DFT results

When Zn$_2$Pd$_6$B (space group I4/m, no. 87) is calculated with r2SCAN, the compression modulus is 168 GPa.
When Al$_3$O$_5$H (space group Cc, no. 9) is calculated with r2SCAN, the modulus of rigidity is 151 GPa and the modulus of elasticity is 367 GPa.
When Al$_{10}$Ni$_9$Ca(0001) (space group P3m1, no. 156) (no spin) is calculated with r2SCAN, the surface energy is 0.96 J/m^2.
When GaMg$_2$CuSe$_4$ (space group I$\bar{4}$2m, no. 121) is calculated with r2SCAN, the net spin moment is 0.00 μB per atom.
We ran r2SCANh on cubic SrSnO3 (space group Pm-3m) and found that its calculated E$_{gap}$ is 3.20 eV. In experiments on SrSnO3 (Pnma), the band gap is 4.1 eV.
We ran r2SCAN on Nb$_3$LaO$_6$ (space group P$\bar{6}$2m, no. 189) and found that its mean atomic volume is 13.6 Å³ per atom.
When Bi$_3$NiLa$_5$ (space group P$\bar{6}$2m, no. 189) is calculated with r2SCAN, the max. atomic moment is 0.23 Bohr magnetons, the saturation magnetic polarisation J$_s$ is 0.00 T, the absolute value of the spin polarization at E$_F$ is 0.00 % and the magnetic energy difference ΔE = E$_{other}$ − E$_{FM}$ (lowest-energy other order) is -7 meV per magnetic atom.
We ran r2SCAN+rVV10 on Al$_3$BiTe$_6$ (space group C2/m, no. 12) and found that its calculated E$_{gap}$ is 1.18 eV.
When Li7Ag2As3 (space group P63/m) is calculated with r2SCAN+rVV10, the net spin moment is 0.00 μB per atom.
When AlSe (space group P6$_3$/mmc, no. 194) is calculated with HSE06+D3, the calculated direct gap E$_g$^dir is 3.05 eV, the calculated fundamental gap including spin–orbit effects is 1.60 eV, the mass per unit volume is 3.69 g/cc and the decomposition energy (negative if stable) is 40 meV atom⁻¹.
When BeSiN$_2$ (space group Pmc2$_1$, no. 26) is calculated with DD-r2SCANH, the DD-r2SCANH minimum direct gap minus fundamental gap is 0.61 eV.
We ran r2SCAN on Zr$_{24}$CaNa$_9$N$_{36}$ (space group P2/m, no. 10) and found that its mean atomic volume is 13.3 Å³ per atom.
We ran r2SCAN on Zr3Ni3Sb4 (space group I-43d) and found that its enthalpy of formation is -0.71 eV/atom.
We ran HSE06 on AlBiO$_3$ (space group Pmc2$_1$, no. 26) and found that its calculated E$_{gap}$ is 3.13 eV.
When the (10-1) surface of Au5Zn (space group C2/m) is calculated with LDA, the surface energy is 1.19 J/m^2.
We ran r2SCAN+rVV10 on Bi4Sb3Br21 (space group R3) and found that its compression modulus is 15 GPa.
We ran r2SCAN+rVV10 on C$_2$O$_7$S(10$\bar{3}$) (space group C2, no. 5) and found that its surface energy is 0.12 J/m^2.
When Zr$_3$Th$_7$O$_{20}$ (space group P$\bar{1}$, no. 2) is calculated with r2SCAN, the modulus of rigidity is 71 GPa and the modulus of elasticity is 187 GPa.
When ScBO$_3$ (space group C2/c, no. 15) is calculated with HSE06, the mean atomic volume is 9.4 Å³ per atom. Measurements on ScBO3 (R-3c) find a volume of 9.93 Å³/atom (diffraction).
When Al4BiSb3 (space group I-42m) is calculated with the study of doping limits (r2SCAN+rVV10, against HSE06's band edges), the E$_F$ − E$_V$ at the p-type doping limit is -0.47 eV and the n-type pinning energy below the CBM is 0.00 eV.
When NaPO$_3$ (space group C2/c, no. 15) is calculated with r2SCAN, the net spin moment is 0.00 μB per atom.
When Nb$_5$Bi$_2$Na$_7$O$_{21}$(01$\bar{1}$2) (space group R3, no. 146) is calculated with r2SCAN (remark: may be polar), the surface energy is 1.05 J/m^2.
We ran r2SCAN+rVV10 on HgZn3TeSe3 (space group R3m) and found that its net spin moment is 0.00 μB per atom.
When D8₈ Mn$_5$Si$_3$ is calculated with r2SCAN, the max. atomic moment is 3.25 Bohr magnetons, the saturation magnetic polarisation J$_s$ is 1.62 T, the absolute value of the spin polarization at E$_F$ is 8 % and the magnetic energy difference ΔE = E$_{other}$ − E$_{FM}$ (lowest-energy other order) is 88 meV per magnetic atom. When it is measured, the ordered moment is 2.3 μB (for Mn, the largest of the sites' moments).